- D03-ordered Fe3Al: r2SCAN density of states within about 0.2 eV of the Fermi level 0.945 states/eV per atom, mean Fermi velocity 3.041 10⁵ m/s, spin polarisation near the Fermi level -64.78 %, largest spin moment on one atom 2.666 μB; vs expt.: ordered moment 1.46 μB (D03, for Fe, 298 K, A site, neutron diffraction)
- C7H5NS5 (P-1, #2): r2SCAN+D4 (remark: doubtful: the cells may differ in a second way, such as a distortion that only some of them made, so their differences needn't come from the stated change) mean electron mass 1.63 m_e
- BaTiSe3 (P3m1, #156), shear strain of +4.5% between the [0001] and [11-20] directions: PET-OMat-S (machine-learned potential) energy relative to the unstrained cell 4.382 meV/atom, shear stress 1.143 GPa
- Hg7O3Cl2 (Pbcm, #57), biaxially strained by +1% in the (001) plane: HSE06 longest distance from O to its first shell of neighbours 2.319 Å, strain normal to the (001) plane -1.566 %
- Ni4Cu5Ru3 (P3m1, #156): PBEsol net moment 0.5 μB/atom
- LiLuNiPb (F-43m, #216), biaxially strained by +1% in the (001) plane: HSE06 calculated band gap 0.3 eV
- Y2Ru3RhB4C2 (C222, #21), lattice fixed to that of Y2Co3RhB4C2: r2SCAN (remark: doubtful: the average over energy may be far from the value at the Fermi level itself, and can even change the other way) density of states within about 0.4 eV of the Fermi level 0.584 states/eV per atom
- YScC3N6 (Cm, #8): TASK calculated band gap 3.1 eV
- O1-NiO2, -0.8% [1-100] uniaxial strain: rVV10 (remark: doubtful: it relaxed to a cell whose proportions differ from the given one's by over 8%) calculated band gap 0.7 eV
- CuNi2AuIn2 (Cmmm, #65), -1.5% [001] uniaxial strain: PBEsol density of states within about 0.2 eV of the Fermi level 0.581 states/eV per atom, energy relative to the unstrained cell 2.068 meV/atom, uniaxial stress, positive in tension -2.587 GPa
- PbFI, sheet, +1% uniaxial strain in its plane, at right angles to a shortest lattice vector: LDA (remark: without LO-TO splitting) top optical phonon 348 cm-1
- Ir3Se2Te4 (C2/m), +1.5% uniaxial strain along [100]: PET-OMat-S (machine-learned potential) energy relative to the unstrained cell 2.027 meV/atom, uniaxial stress, positive in tension 1.899 GPa
- Zr6CO2 (P-31m, #162), lattice fixed to that of Ti6CO2: PBEsol density of states within about 0.2 eV of the Fermi level 0.777 states/eV per atom
- Pt2AgSn4 (R-3m, #166): r2SCAN density of states within about 0.2 eV of the Fermi level 0.323 states/eV per atom
- C18H10F2N2S4 (P-1, #2): r2SCAN+D3(BJ) energy of formation -0.1 eV/atom
- rhombohedral LaGaO3 (R-3c, #167), shear strain of +3.6% between the [0001] and [1-100] directions: r2SCAN mean electron mass 0.47 m_e
- post-aragonite BaCO3: HSE06 volume 13 Å³/atom; vs expt.: BaCO3 (Pnma): volume 15.19 Å³/atom (diffraction)
- TiPtO4 (P2/m, #10): PBEsol lattice constant a 4.550 Å, lattice constant b 3.061 Å, lattice constant c 4.567 Å, density 8.014 g/cm³, mean distance to the nearest neighbour 1.966 Å
- CuAgBi2O4 (P1, #1): MACE-MPA-0 (machine-learned potential) volume 20 Å³/atom
- Fe3Ni (Immm), at 2 GPa: EAM (force field) volume 12 Å³/atom
- CuPd4Se (C2/m, #12): r2SCAN energy of formation -0.1 eV/atom
- Ga2BN3 (Imm2): PBEsol mean electron mass 0.29 m_e
- Hf5Zr3Pt2Cu2 (Cm, #8): PBEsol volume 19 Å³/atom
- Ni3Cu5 (P4mm, #99), +2% [110] uniaxial strain: rSCAN density of states within about 0.2 eV of the Fermi level 0.847 states/eV per atom